First-principles data

compound  symmetry  system  theory  theoretical band gap [eV]  experiment
C6H14N4O4S2  P-1  -  PBE0-1/3  5.1  -
FePtNi4  Cmmm  -  PBEsol+DMFT  0.0  -
vanadium digermanide  Pnma  -  optB86b-vdW  0.0  -
orthorhombic tin monoselenide  Pnma  -  HSEsol  0.9  band gap 0.89 eV (orthorhombic (GeS-type, Pnma), single crystal, 300 K, optical absorption)
Hg2Pt2Ga  P4/mbm  -  r²SCAN  0.0  -
Pt2Ni3Pb4 intermetallic  P3m1  -2.25% biaxial strain in the (0001) plane, other dimensions held  r²SCAN  0.0  -
KAsHf2O6  Amm2  -  PBE0@PBE  5.8  -
Sn2Hg2SSeTe2  R3m  -  HSE  0.0  -